In2PSb [R-3m] by GGA-PBEsol -> density of states at the Fermi energy 0.504 states/eV per atom, modulus of rigidity (Hill average) 23.78 GPa, modulus of elasticity (Hill average) 63.69 GPa, single-crystal elastic constant C11 98.18 GPa, single-crystal elastic constant C12 51.06 GPa, single-crystal elastic constant C13 49.33 GPa
MgCd<sub>2</sub>S<sub>3</sub> [P3m1, #156], +3.6% biaxial strain parallel to (0001) by GGA-PBEsol -> electron effective mass m* 0.15 m_e
BP, sheet by RPBE -> conduction band minimum below the vacuum level 4.13 eV
TiMo<sub>2</sub>WSe<sub>8</sub> [P-6m2, #187] by LDA -> average DOS within approximately ±0.4 eV of the Fermi level 0.176 states/eV per atom
Te-I, +0.75% uniaxial strain parallel to [11-20] by PBE+rVV10L (remark: doubtful: the gap is so narrow that the bands may be crossed or inverted) -> computed energy band gap 0.06 eV; vs measured: unstrained Te (P3121): band gap = 0.33 eV (0 K)
AgCuBr2 [P3m1], +1.5% biaxial strain in the (0001) plane by PW91 -> computed direct band gap 0.399 eV
Al2AsSb [P3m1], +2% uniaxial strain along [1-100] by r²SCAN (remark: without LO-TO splitting) -> highest optical phonon frequency at Γ 364 1/cm
Co<sub>3</sub>RhSi<sub>4</sub> [R3, #146], +2.4% biaxial strain parallel to (0001) by GGA-PBE -> a-axis lattice constant 6.522 Å, c 7.724 Å, density ρ 6.864 g/cc, mean nearest-neighbour distance 2.342 Å, smallest first-neighbour distance of rhodium 2.390 Å, maximum distance from Rh to its first-shell neighbors 2.830 Å
AlIn<sub>5</sub>Sb<sub>4</sub>As<sub>2</sub> [Cm, #8] by GGA-PBEsol (remark: without LO-TO splitting) -> highest optical phonon frequency at Γ 301 1/cm
Fe5Co6Pt2Ni [P4mm] by PET-OMat-S (machine-learned potential) -> single-crystal elastic constant C44 120.5 GPa
MoWS<sub>2</sub>Se<sub>2</sub> [Pm, #6] by SevenNet-l3i5+D3(BJ) (machine-learned potential) -> volume per atom 18.2 Å³ per atom
AlAgCaLi [F-43m, #216], P = 10 GPa by PET-OMAD-S (machine-learned potential) (remark: without LO-TO splitting) -> highest optical phonon frequency at Γ 369 1/cm
Zn<sub>2</sub>CdMgS<sub>4</sub> [Cm, #8] by PBE+D3(BJ) -> electron effective mass m* 0.18 m_e
YbNaS<sub>2</sub> [R-3m, #166], +1% uniaxial strain parallel to [0001] by r²SCAN -> volume per atom 21.8 Å³ per atom; vs measured: unstrained YbNaS2 (R-3m): volume = 21.68 Å³/atom (293 K, diffraction)
Zr<sub>3</sub>CN [R3m, #160] by GGA-PBEsol -> a-axis lattice constant 3.288 Å, c 23.61 Å, density ρ 6.755 g/cc, mean nearest-neighbour distance 2.262 Å
cubic CsPbCl3 [Pm-3m], +1.6% biaxial strain in the (111) plane by GGA-PBE -> strain-induced change in total energy 1.425 meV per atom, average in-plane stress (σ<sub>xx</sub> + σ<sub>yy</sub>)/2 (tensile > 0) 0.379 GPa
InN [P-6m2, #187], optimized from the WC prototype by revPBE (remark: doubtful: it includes the strain energy of another functional's geometry) -> energy relative to wurtzite 598.2 meV per atom
NbWTe4 [Pmn21, No. 31] by PBE+D3(BJ) -> volume per atom 24.8 Å³ per atom
V2MoRu3Si3 [Amm2], on the lattice of Ta2MoRu3Si3 by GGA-PBEsol -> average DOS within approximately ±0.2 eV of the Fermi level 1.037 states/eV per atom
PtP<sub>2</sub> [C2/c, #15] by HSEsol (remark: doubtful: the step to a band edge, which was taken from another method's bands, may not hold here) -> computed energy band gap 0.56 eV
Ga<sub>3</sub>P<sub>2</sub>As [P3m1, #156], (0001)-plane biaxial strain: +1.6%, cell clamped out of plane by HSE06@PBE -> computed direct band gap 1.851 eV
Ga<sub>2</sub>SnCdLi<sub>2</sub> [R3m, #160] by GGA-PBEsol -> density ρ 5.176 g/cc, mean nearest-neighbour distance 2.708 Å, a-axis lattice constant 4.393 Å, c 22.14 Å, average distance from the Ga site to its 8 nearest neighbors 2.717 Å
NbTaSi2 [Pmm2], at 2.5 GPa by r²SCAN -> volume per atom 15.4 Å³ per atom
AlGaInAs<sub>3</sub> [P3m1, #156] by r2SCAN+D3(BJ) -> single-crystal elastic constant C33 153.0 GPa, single-crystal elastic constant C44 30.45 GPa, Voigt-Reuss-Hill Poisson ratio ν<sub>VRH</sub> 0.272, Vickers hardness (empirical model) 5.741 GPa, polycrystalline longitudinal sound velocity 4.947 km s⁻¹, speed of sound (shear waves, polycrystal) 2.769 km s⁻¹
spinel Ga<sub>2</sub>CdO<sub>4</sub> by SevenNet-0+D3(BJ) (machine-learned potential) -> polycrystalline longitudinal sound velocity 6.042 km s⁻¹, speed of sound (shear waves, polycrystal) 2.743 km s⁻¹, Debye temperature from elastic wave velocities 405.1 K
NbHf<sub>2</sub>N<sub>3</sub> [I4/mmm, #139], +2.4% uniaxial strain parallel to [001] by GGA-PBEsol -> volume per atom 11.3 Å³ per atom
Zr<sub>3</sub>HfC<sub>2</sub>N<sub>2</sub> [Cm, #8], -0.75% biaxial strain parallel to (100) by GGA-PBE -> volume per atom 12.4 Å³ per atom
NiPb<sub>2</sub>Se<sub>2</sub>Te [P3m1, #156] by MACE-MPA-0 (machine-learned potential) (remark: doubtful: it relaxed to a cell whose proportions differ from the given one's by over 8%) -> modulus of rigidity (Hill average) 19.05 GPa, modulus of elasticity (Hill average) 50.85 GPa, single-crystal elastic constant C11 69.21 GPa, single-crystal elastic constant C12 32.39 GPa, single-crystal elastic constant C13 47.23 GPa, single-crystal elastic constant C33 75.42 GPa
AlGaIn4S3Se3 [No. 8] by LDA -> computed direct band gap 1.298 eV
Sn<sub>2</sub>STe [P4/mmm, #123], P = 1 GPa by r²SCAN -> frequency of the lowest Γ-point optical mode (negative values denote imaginary frequencies) -127.3 1/cm
fluorite MgF<sub>2</sub> [Fm-3m, #225] by r²SCAN (remark: doubtful: it includes the strain energy of another functional's geometry) -> total-energy difference E − E_Pa-3 94.23 meV per atom
Ni<sub>2</sub>PdPtGe<sub>4</sub> [Pm, #6], +1% biaxial strain parallel to (001) by GGA-PBEsol -> strain-induced change in total energy 1.905 meV per atom, average in-plane stress (σ<sub>xx</sub> + σ<sub>yy</sub>)/2 (tensile > 0) 2.062 GPa